First-principles data

* Zn3GaAlO6 (R3m), under uniaxial strain of +3% in the [0001] direction, other dimensions fixed: SevenNet-0 (machine-learned potential) strain energy E_s 8.265 meV atom⁻¹, applied uniaxial stress (σ > 0 for tension) 7.705 GPa
* Cd2Zn6S7Se (P3m1): PW91 (remark: doubtful: it includes the strain energy of another functional's geometry) formation enthalpy -0.74 eV atom⁻¹
* Sn2SeTe (R-3m): PBEsol calculated density 6.440 g/cm3, average nearest-neighbor distance 3.026 Å, unit-cell parameter a 4.333 Å, unit-cell edge length c 21.13 Å, avg. NN distance at the Sn site (6 neighbors) 3.060 Å
* CsPbSnI5 (Fmmm): MACE-MPA-0 (machine-learned potential) lowest zone-centre optic mode frequency (negative when imaginary) -52.89 cm-1
* YSc3GaN5 (R3m): PBE calculated density 5.129 g/cm3, average nearest-neighbor distance 2.259 Å, unit-cell parameter a 3.232 Å, unit-cell edge length c 39.04 Å, avg. NN distance at the Ga site (6 neighbors) 2.213 Å
* LiPt4Au2Cd (Pmmm), biaxial ε_∥ = -1.2%, (001) plane: LDA maximum first-shell bond length around platinum 2.862 Å, out-of-plane strain normal to (001) 1.714 %
* GeSi2O6 (C222), biaxial ε_∥ = +3%, (001) plane: HSE06@PBE calculated lowest direct band-gap energy E_dir 6.559 eV
* Ga2CO (P-6m2): PBEsol lowest zone-centre optic mode frequency (negative when imaginary) 53.03 cm-1
* KAgZrS3 (Cmcm): PET-OMAD-S+D3(BJ) (machine-learned potential) (remark: without LO-TO splitting) highest optical phonon frequency at Γ 330 cm-1
* Nb4AsP3 (C2): PBEsol (remark: doubtful) electronic density of states near the Fermi level (within about 0.2 eV) 0.126 states/eV per atom
* InGa2AlO6 (Cm), uniaxial [010] strain of +3%: SevenNet-l3i5 (machine-learned potential) average volume per atom 11.6 Å^3/atom
* B2NP (P3m1), under uniaxial strain of +1% in the [1-100] direction, other dimensions fixed: PBEsol calculated lowest direct band-gap energy E_dir 0.817 eV
* SnZr5N8 (R-3m): PBE calculated E_gap 1.21 eV
* La2SSe2 (P-6m2): LDA (remark: without LO-TO splitting) highest optical phonon frequency at Γ 332 cm-1
* wurtzite InN (P6_3mc): PBEsol average volume per atom 15.4 Å^3/atom [measured: volume 15.39 Å³/atom (diffraction)]
* GeSi5 (P2/m), at 3 GPa: GFN1-xTB (tight binding) lowest zone-centre optic mode frequency (negative when imaginary) 62.64 cm-1